First-principles data

Compound	Space group	Theory	Volume [A^3/atom]	experiment
LiMgGa	#62	DFT-r2SCAN	17.5	-
Co5Ge2B	#140	DFT-r2SCAN	10.7	-
KZnInSbAs	#62	HSE06+D3	26.6	-
La3TiBi5	P63/mcm	DFT-r2SCAN	30.1	volume 29.26 Å³/atom (293 K, diffraction)
L10 PtCd	-	DFT-r2SCAN	17.0	-
MgBeTi2V2O8	#20	r2SCAN+U	9.9	-
Zn2InAl3O8	#166	DFT-r2SCAN	10.2	-
CsRbAl6Ge2Sb4	#6	DFT-HSE06	30.0	-